- ferberite (FeWO4) (space group P2/c), +0.75% biaxial strain in the (001) plane: r2SCAN V/N 11.1 Å³ per atom; vs observed: unstrained FeWO4 (P2/c): volume = 11.66 Å³/atom (diffraction)
- cubic double perovskite strontium chromium rhenium oxide: optB86b-vdW+U (remark: doubtful) calculated energy band gap 0.00 eV; vs observed: Sr2CrReO6 (Fm-3m): band gap = 0.21 eV (film, optical absorption and electrical transport)